Computed values

monoclinic Ag2NaInBr4 (No. 10) / DFT (PBEsol) (remark: without LO-TO splitting) / highest zone-center phonon: 130 cm⁻¹
orthorhombic HRhTe2 (No. 31) / r2SCAN meta-GGA (remark: doubtful: it includes the strain energy of another functional's geometry) / formation energy: -0.19 eV per atom
cubic C (carbon) (No. 227) / N12 / volume: 5.5 Å³ per atom; vs experiment: volume 5.67 Å³/atom (303 K, diffraction)
cubic Rb2NaBeF6 (No. 225) / DFT (PBEsol) / lowest optical phonon at the zone centre (negative if imaginary): 98.41 cm⁻¹